Formula  Space group  System  Method  Remark  Result  observed
westerveldite (FeAs)  -  -  PBEsol  -  V/N 12.9 Å³ per atom  volume 13.81 Å³/atom (diffraction)
YScGaN3  P3m1  -2.4% biaxial strain in the (0001) plane  GW (G₀W₀@PBE)  -  calculated lowest direct bandgap 2.382 eV  -
CoNiSi4  R-3m  -  SCAN  doubtful: it includes the strain energy of another functional's geometry  formation energy -0.42 eV/atom  -
HgF  I4/mmm, #139  -  r2SCAN+D4  -  calculated energy gap 1.54 eV  -
HgZnSSe  P3m1, #156  -  PBEsol  doubtful: the gap is so narrow that the bands may be crossed or inverted  calculated lowest direct bandgap 0.138 eV  -
Hf$_3$Si$_3$N$_8$  R3, #146  +2.25% shear strain between [0001] and [1-100]  PBEsol  -  hole conductivity effective mass (directional harmonic mean) 1.546 m0; strain energy 1.304 meV atom⁻¹; σ$_{shear}$ 1.608 GPa  -
lambda-Ta$_2$O$_5$  -  at 10 GPa  MACE-MPA-0 (machine-learned potential)  -  V/N 12.1 Å³ per atom  Ta2O5 (Pmmm) at ambient pressure: volume 12.73 Å³/atom (diffraction)
rutile TiO$_2$  -  +3% biaxial strain in the (001) plane, other dimensions held  PET-MAD-S 1.6 (machine-learned potential)  -  strain energy 23.55 meV atom⁻¹; mean in-plane normal stress in the tension-positive convention 11.08 GPa  -
W5Co3Pt2  P4/mmm  -  PBE  -  V/N 14.1 Å³ per atom  -
CaPbSe$_2$  R$\bar{3}$m, #166  -  MACE-MPA-0 (machine-learned potential)  -  minimum optical phonon frequency ω$_{min}$ at the Γ point (imaginary modes negative) 51.16 cm⁻¹  -
HfVN$_2$  P4/mmm, #123  -  PBE  doubtful  minimum optical phonon frequency ω$_{min}$ at the Γ point (imaginary modes negative) 135.8 cm⁻¹  -
ScBiAl$_2$O$_6$  R3, #146  +0.8% uniaxial strain along [0001]  PBE0  doubtful: the step to a band edge, which was taken from another method's bands, may not hold here  calculated energy gap 5.01 eV  -